InBiPBr, 2D form, +2% biaxial strain in its plane
functional: MS2
remark: without LO-TO splitting
highest-frequency Γ mode without LO–TO splitting: 245 cm-1

Al2O2Se [I4/mmm]
functional: MACE-MPA-0 (machine-learned potential)
volume per atom: 12.5 A^3/atom

TiV2NbO8 [Pm], -1% biaxial strain in the (010) plane
functional: PET-OMat-S (machine-learned potential)
volume per atom: 17.7 A^3/atom

NiAs-type manganese monoarsenide
functional: PBE
formation energy: -0.25 eV per atom
expt.: formation enthalpy = -57.7 kJ/mol, or -0.299 eV/atom (NiAs type, 298 K)

rhombohedral GaLaO3, +1.2% biaxial strain in the (0001) plane
functional: r2SCAN
volume per atom: 12.0 A^3/atom
expt.: unstrained GaLaO3 (R-3c): volume = 11.91 Å³/atom (diffraction)

L10 iron palladium, at 10 GPa
functional: PBE
lowest optical-branch frequency at the BZ center (negative for an imaginary mode): 194.2 cm-1

GaAsP2Se6 [P21]
functional: PBE
CBM effective mass: 0.66 m₀

FeCoNi2 [R3m]
functional: r²SCAN+rVV10
remark: doubtful: it includes the strain energy of another functional's geometry
formation energy: 0.00 eV per atom

δ-Pd2Al3 [P-3m1]
functional: vdW-DF-cx
remark: doubtful: it includes the strain energy of another functional's geometry
formation energy: -0.72 eV per atom

beta-Si3N4 [P63/m], +3% biaxial strain in the (11-20) plane
functional: PBEsol
volume per atom: 10.9 A^3/atom
expt.: unstrained Si3N4 (P63/m): volume = 10.40 Å³/atom (295 K, diffraction)

HfTaNbC3 [P3m1]
functional: r2SCAN
D(E) averaged from about 0.2 eV below to about 0.2 eV above EF: 0.257 states/eV per atom

NbSTe [R3m]
functional: PBEsol
D(E) averaged from about 0.2 eV below to about 0.2 eV above EF: 1.065 states/eV per atom
mean Fermi speed: 2.013 10⁵ m/s